Simulation summary

[GGA-PBEsol] ZnSe, at 1.5 GPa (remark: without LO-TO splitting): highest-frequency Γ mode without LO–TO splitting = 219 cm-1 [measured: ZnSe (zincblende, F-43m) at ambient pressure: highest zone-centre phonon 207 cm⁻¹ (Raman scattering)]
[LDA (VWN)] cooperite (PtS), +3% uniaxial strain along [001], other dimensions held (remark: doubtful: the gap is so narrow that the bands may be crossed or inverted): calculated minimum direct energy gap = 0.125 eV [measured: unstrained PtS (tetragonal, B17, P42/mmc): optical gap 0.8 eV (polycrystal)]
[HSE] zinc-blende SiGe (F-43m): calculated minimum direct energy gap = 2.639 eV
[GGA-PBEsol] W2Mo (I4/mmm): ρλ figure of merit for basal-plane transport = 7.430 10⁻¹⁶ Ω m², bulk resistivity × MFP, c direction = 7.271 10⁻¹⁶ Ω m²